K₂DyCl₅ in #62 by r2SCAN+rVV10 -> V/N 25.8 Å3/atom
Sc₃MoO₆ in #148 by r2SCAN+U -> V/N 12.1 Å3/atom
KY3F10 in Fm-3m by r2SCAN0 -> V/N 13.6 Å3/atom; vs expt.: volume = 13.74 Å³/atom (293 K, diffraction)
ScMg2Zn in Pmma by r2SCAN -> V/N 20.2 Å3/atom
LiSc5Cd6 in Immm by r2SCAN -> V/N 21.3 Å3/atom
LaY₃O₆ in #206 by HSE06 -> V/N 15.7 Å3/atom
Ga₃BN₄ in #1, without spin polarization by r2SCAN -> V/N 10.4 Å3/atom
Pt₅Ag₇ in #164 by r2SCAN+D4 -> V/N 16.0 Å3/atom
NiAs-type TiAs in #194 by r2SCAN+rVV10 -> V/N 17.5 Å3/atom
Ag₂CdGeTe₄ in #82 by r2SCAN+rVV10 -> V/N 31.7 Å3/atom
YAlTe₃ in #40 by r2SCAN+rVV10 -> V/N 36.1 Å3/atom
Cd₂ScSbO₆ in #146 by r2SCAN -> V/N 12.2 Å3/atom
LaBiO₂I₂ in #99 by r2SCAN+D4 -> V/N 25.8 Å3/atom
KGdO2 in R-3m by r2SCAN -> V/N 16.6 Å3/atom
Cu₂ZnSnTe₂Se₂ in #5 by r2SCAN+rVV10 -> V/N 25.4 Å3/atom
SrTeO4 in Pbcn by r2SCAN+rVV10 -> V/N 15.2 Å3/atom; vs expt.: volume = 15.40 Å³/atom (295 K, diffraction)
LaMg₄Zn₂ in #65 by r2SCAN -> V/N 22.7 Å3/atom
NbMo₅ in #65 by rev-vdW-DF2 -> V/N 15.9 Å3/atom
Ca₂CuIn₃ in #156 by r2SCAN -> V/N 25.0 Å3/atom
PdTe2 in P-3m1 by optB86b-vdW -> V/N 24.6 Å3/atom; vs expt.: volume = 23.90 Å³/atom (113 K, diffraction)
WRh₅ in #189 by r2SCAN -> V/N 13.9 Å3/atom
Sc₆Al₂N in #225 by PBEsol -> V/N 18.8 Å3/atom
Sc₂TaCo₃ in #65 by optB88-vdW -> V/N 14.8 Å3/atom
Cd2SnO4 in Pbam by r2SCAN -> V/N 12.7 Å3/atom; vs expt.: volume = 12.51 Å³/atom (diffraction)